Computed values

With DFT (PBEsol), we obtain for SnCd2SiP4 in I-4 (+2.4% biaxial strain in the (110) plane) a calculated smallest direct gap of 0.833 eV.
With HSE06 hybrid DFT, we obtain for SiSSe in I2_12_12_1 an average volume per atom of 24.6 A^3/atom.
Calculations on Mg2Pb2SeSTe2 in Pm with N12 yield a directionally averaged hole effective mass (harmonic mean) of 0.333 m0.
Calculations on ZnHg3CdS5 in R3m with HSE12s+SOC yield a calculated smallest direct gap of 1.006 eV.
Calculations on Mg4SSe3 in Pm-3m (+1.6% uniaxial strain along [110]) with DSH yield a calculated E_gap of 2.96 eV.
With DFT-LDA, we obtain for Mg2Ca2Se3S in Amm2 a one-third of the trace of the high-frequency dielectric tensor of 5.628 and an orientationally averaged refractive index in the long-wavelength limit of 2.372.
Calculations on CaF2-type CoSi2 (+6.75% shear strain between [110] and [001]) with GFN1-xTB (tight binding) yield a strain energy Es of 10.86 meV atom⁻¹ and a shear stress τ of 3.717 GPa.
With HSE06 hybrid DFT, we obtain for Al4InP5 in I-4 a calculated E_gap of 2.37 eV.
With AM05, we obtain for NbPdPt in Imm2 (on the lattice of NbCoPd) a density of states N(E) averaged over approximately EF ± 0.2 eV of 0.586 states/eV per atom and a Fermi velocity averaged over the Fermi surface of 4.249 10⁵ m/s.
Calculations on BiAuSr2O6 in C2/m (+0.8% biaxial strain in the (010) plane) with HSE06 hybrid DFT yield a calculated smallest direct gap of 3.059 eV.
With HSE06 hybrid DFT, we obtain for PtV in P4/mmm (+2% uniaxial strain along [001]) an average volume per atom of 14.0 A^3/atom. Experimentally, unstrained PtV (P4/mmm) has a volume of 14.08 Å³/atom (diffraction).
With r2SCAN meta-GGA, we obtain for L10 PdMn (+1% uniaxial strain along [001]) a unit-cell edge length a of 2.879 Å, a lattice constant c of 3.594 Å, a density ρ of 8.994 g/cm3, a mean NN distance of 2.715 Å, a shortest Pd–neighbor distance in the first coordination shell of 2.715 Å and a d_max from Pd to its first coordination shell of 2.879 Å. As measured, unstrained PdMn (P4/mmm) has a = 2.877, c = 3.585 Å (diffraction).
With DFT (PBEsol), we obtain for Mg2Sn2PAs3 in C2 a ΘD (elastic) of 257.7 K.
With DFT (PBEsol), we obtain for Al2PAs in P3m1 (at 0.5 GPa) an average volume per atom of 21.6 A^3/atom.
With HSE06 hybrid DFT, we obtain for VPd2 in Cmcm a density of states N(E) averaged over approximately EF ± 0.2 eV of 0.450 states/eV per atom, a spin polarization P close to the Fermi level of 14.60 % and a maximum local spin moment of 2.134 μB.
Calculations on InBr2I in P63/mmc with DFT (PBEsol) (remark: doubtful) yield a one-third of the trace of the high-frequency dielectric tensor of 4.716 and an orientationally averaged refractive index in the long-wavelength limit of 2.172.
With DFT (PBEsol), we obtain for Ag3TiF7 in R3m (-1% uniaxial strain along [11-20]) a total (electronic + ionic) dielectric constant of 10.9.
With DFT (PBEsol), we obtain for dolomite-type BaB2TiO6 (remark: without LO-TO splitting) a maximum zone-center phonon frequency (no LO-TO splitting) of 1221 1/cm.
With HISS+SOC, we obtain for CdHg2Zn2O5 in R3m a CBM effective mass of 0.20 m0.
With r2SCAN meta-GGA, we obtain for BiSrRbBr6 in P312 a CBM effective mass of 1.06 m0.
Calculations on InPdZr2 in P4/mmm with SevenNet-l3i5 (machine-learned potential) yield a min. optical phonon freq. at Γ (imag. as negative) of 60.51 1/cm.
Calculations on Li2Te in P4/nmm with HSE06 hybrid DFT yield a calculated E_gap of 2.67 eV.
With MS1, we obtain for In2PtMg6 in P-62m a formation energy from the elements of -0.35 eV per atom.
With r2SCAN meta-GGA, we obtain for Ni2PtCu3 in P3m1 a density ρ of 11.54 g/cm3, a mean NN distance of 2.493 Å, a unit-cell edge length a of 2.600 Å, a lattice constant c of 12.36 Å and an avg. NN distance at the Cu site (12 neighbors) of 2.582 Å.
Calculations on NiAgO2 in C2/m with DFT (PBEsol) (remark: doubtful) yield a lattice constant c of 6.304 Å and a mean Ag–neighbor distance (4 nearest neighbors) of 2.460 Å.
With DFT (PBEsol), we obtain for Mg3LiTlO4 in Cm a one-third of the trace of the high-frequency dielectric tensor of 4.571 and an orientationally averaged refractive index in the long-wavelength limit of 2.138.
Calculations on Zn2CdMgTe4 in R3m with r²SCAN+D3(BJ) yield a CBM effective mass of 0.13 m0.
With optB88-vdW, we obtain for VRh3 in Pm-3m an average volume per atom of 13.7 A^3/atom. In experiments on it, the volume is 13.55 Å³/atom (diffraction).
Calculations on AgInSTe in I212121 with SevenNet-0 (machine-learned potential) yield a formation energy from the elements of -0.35 eV per atom.
Calculations on In2Ga3P4Sb in Cm (on the lattice of Ga3In2As4Sb) with HSE06 hybrid DFT yield a calculated smallest direct gap of 0.734 eV.
Calculations on Co3PtN in Pm-3m (-2% biaxial strain in the (001) plane) with HSE06 hybrid DFT yield a calculated E_gap of 0.00 eV.
Calculations on Na2TeO4 in I-42m with SevenNet-0+D3(BJ) (machine-learned potential) yield a formation energy from the elements of -1.40 eV per atom. In the lab, Na2TeO4 (phase not stated) shows a formation enthalpy of -313 kcal/mol (298 K).